Computed values

Compound  Symmetry  Theory  Remark  Volume per atom [Å^3/atom]  lab value
delafossite ScAgO2  R-3m  r²SCAN  -  13.9  -
Sr₂AuP  R3m, #160  r²SCAN  -  31.9  -
Fe₂PtPdSiGe  P4mm, #99  r²SCAN  -  13.6  -
Rh2Au3Zn4  P-3m1  PET-OMat-S (machine-learned potential)  -  15.3  -
wurtz-stannite Li₂CdGeS₄  -  r²SCAN  -  21.3  volume = 21.10 Å³/atom (296 K, diffraction)
Sc₂CS  R3̄m, #166  r²SCAN  -  15.3  -
AcLaTl2Te3Se  Pm  HSE06  -  38.3  -
NaBH3  P-1  PET-OMAD-S (machine-learned potential)  -  9.4  -
Ag12SnSb3  Fmm2  r²SCAN  -  19.3  -
CaCu2S2  P-3m1  PBEsol  -  16.5  -
La₄PAs₃  Cmmm, #65  PBEsol  -  28.0  -
Ba₂CaRuO₆  Fm3̄m, #225  r²SCAN  not the ground state  14.5  -
B6AlInSb6As2  Fmm2  optPBE-vdW  -  20.6  -
TiNb₂CN₂  I4/mmm, #139  PBEsol  -  10.4  -
Ga2AlP3  I-4m2  r²SCAN  -  20.4  -
Ba₂CaB₂Se₅S  P1, #1  PET-OMAD-S (machine-learned potential)  -  26.0  -
Nb₄B₂SnS  P6̄m2, #187  PET-MAD-S 1.6 (machine-learned potential)  -  15.4  -
Mg₂Sc₂RhAg₃  I4/mmm, #139  LDA  -  17.0  -
K₂MgZrSe₂S₂  P2/m, #10  PET-MAD-S 1.6 (machine-learned potential)  -  24.6  -
V₅Ni  Cmmm, #65  MEAM (force field)  -  13.2  -
Sr₃InO  P6₃/mmc, #194  r²SCAN  -  29.2  -
Pb₂Sn₂Se₂STe  Amm2, #38  r2SCAN+rVV10  -  28.0  -
Ra₂AsI  R3̄m, #166  PBEsol  -  43.9  -
RuNbO4  P-421m  r²SCAN  -  11.1  -
La2PoTe  P4/mmm  rev-vdW-DF2  -  35.4  -
MgYAgAu  I4/mmm  MACE-MPA-0 (machine-learned potential)  -  21.0  -
CoNi₄  C2/m, #12  MACE-MPA-0 (machine-learned potential)  -  10.9  -
TaCrAlC  P6₃mc, #186  r²SCAN  -  12.7  -
La₄Ni₃PdZn₂  Cm, #8  r²SCAN  -  21.0  -
Li2RaGeSe4  I-42m  PET-MAD-S 1.6 (machine-learned potential)  -  27.4  -
rhombohedral LaCuO₃  -  SevenNet-0 (machine-learned potential)  -  11.8  volume = 11.54 Å³/atom (diffraction)
CdCl2-type NiO₂  -  HSE06+D3  -  10.1  -